First-principles data

Rh4NiPt3Ge4 (P-43m) by DFT (PBEsol) => bulk modulus 204 GPa
ordered Ga₀.₄Al₀.₆N (#119), neutral N-site vacancy (next to 4 Ga), 50-atom simulation cell by LC-ωPBE => computed energy separation between the highest filled and lowest empty states 5.880 eV, total magnetization of the cell 1 μ_B, largest local spin magnetic moment μ_spin 0.043 μ_B
ordered Al₂CS₀.₅Se₀.₅ (#82), Cl dopant on a Se site, 1 of 8 replaced by DFT (r2SCAN) => ΔE_sub 0.95 eV
Au₅Zn₄Ge (110) surface (#123), 6.8 Å thick layer by optPBE-vdW => work function 4.84 eV
ordered Hf₀.₅Zr₁.₅Pd (110) surface (#99), 4.7 Å thick layer by DFT (r2SCAN) => surface formation energy 1.80 J m⁻²
Ni₂AuIn₂ (100) surface (#127), 10.3 Å thick layer by DFT (r2SCAN) => electronic DOS in a window of about ±0.2 eV centered on the Fermi energy 0.541 states/eV per atom
AlB₃N₃As (#6), S dopant on a N site (site 3 of 3), 1 of 12 replaced by DFT (PBEsol) => electronic DOS in a window of about ±0.4 eV centered on the Fermi energy 0.189 states/eV per atom
Zr₆AlGa₂N₃ (#12) by DFT-LDA => electronic DOS in a window of about ±0.4 eV centered on the Fermi energy 0.384 states/eV per atom
SrAgCu (112̄0) surface (#187), 11.2 Å thick layer by hybrid DFT (HSE06) => computed band gap 0.00 eV
ordered Rb₀.₅K₀.₅MgBi (#99) by DFT (r2SCAN) => bulk modulus 21 GPa
Ge₆SnSe₈ (#148), freestanding sheet, 2-layer-thick film by r2SCAN+rVV10 => CBM depth below vacuum 4.79 eV
AgCuAu2Sn2 (C2/m), In substituting for Ag, 1 in 6 by rev-vdW-DF2 => electronic DOS in a window of about ±0.4 eV centered on the Fermi energy 0.315 states/eV per atom
ordered Si₀.₅Ge₀.₁₂₅Sn₀.₃₇₅ (#156), neutral Si-site vacancy (site 3 of 4), 32-atom simulation cell by DFT (PBEsol) => electronic DOS in a window of about ±0.4 eV centered on the Fermi energy 0.163 states/eV per atom
CsCl-type ThSb (110) surface, 16.2 Å thick layer by r2SCAN+SOC => work function 3.54 eV
Ba₂Zr₃O₈ (#12), Hf dopant on a Zr site (site 1 of 2), 1 of 6 replaced by DFT (r2SCAN) => lattice constant a 12.54 angstrom, b-axis length 6.631 angstrom, length of lattice vector c 5.544 angstrom, ⟨d⟩ from the doped site to its 6 NNs 2.092 angstrom, ΔV/V (per-atom volumes) -0.266 %
Nb₄N₅ (#87) by PET-OMat-S (machine-learned potential) => average volume per atom 11.5 Å3/atom; vs measured: volume 11.28 Å³/atom (diffraction)
Sc₄ZrNi₅ (101) surface (#123), 9.2 Å thick layer by hybrid DFT (HSE06) => work function 3.67 eV
Hf₃Si₂ (101) surface (#127), 8.0 Å thick layer by GAM => computed band gap 0.00 eV
L12 AuCu₃, Cr dopant on an Au site, 1 of 8 replaced by hybrid DFT (HSE06) (remark: doubtful) => total magnetization of the cell 3.922 μ_B
FePt₂Ni₆ (100) surface (#12), 7.7 Å thick layer by DFT (PBEsol) => surface formation energy 2.61 J m⁻²
CsLiPbSe₂, thin film exposing the (001) face, ≈10-Å-thick layer, indices in the ordered crystal's lattice basis by DFT-LDA => computed band gap 1.40 eV
Y₃ZnGa₃Ge₂ (101̄0) surface (#189), 12.2 Å thick layer by hybrid DFT (HSE06) => computed band gap 0.00 eV
FrLi₂As, thin film exposing the (010) face, ca. 14 Å thick, in the ordered crystal's own setting, outermost Li sites occupied by In by HSEsol => ionization energy 4.09 eV
L10 CoNi (P4/mmm) by WC => computed band gap 0.00 eV
Fe₅Co₃Pd₂ (#123) by DFT (PBEsol) => average volume per atom 11.9 Å3/atom
Mg₂FeGa₃ (010) surface (#63), 8.5 Å thick layer by DFT (r2SCAN) => surface formation energy 1.28 J m⁻²
Ca₄ZnAl (110) surface (#123), 13.0 Å thick layer by WC (remark: doubtful: it includes the strain energy of another functional's geometry) => surface formation energy 0.67 J m⁻²
GeTe₂ (#92) by SCAN+rVV10 (remark: doubtful: it includes the strain energy of another functional's geometry) => enthalpy of formation 0.08 eV atom⁻¹
Zr₂BTe (#194) by DFT-LDA => electronic DOS in a window of about ±0.2 eV centered on the Fermi energy 0.529 states/eV per atom
CaTiF₆, thin film exposing the (001) face, about 8 Å thick, with hydrogen in place of the outermost fluorine by hybrid DFT (HSE06) => ionization energy 7.90 eV
Ag₂HgSiS₄ (#31) by DFT (PBEsol) => computed widest DOS gap near the Fermi level EF 0.562 eV, computed energy separation between the highest filled and lowest empty states 0.562 eV
In₂GeTe (110) surface (#122), 9.0 Å thick layer by DFT (PBEsol) => CBM depth below vacuum 3.88 eV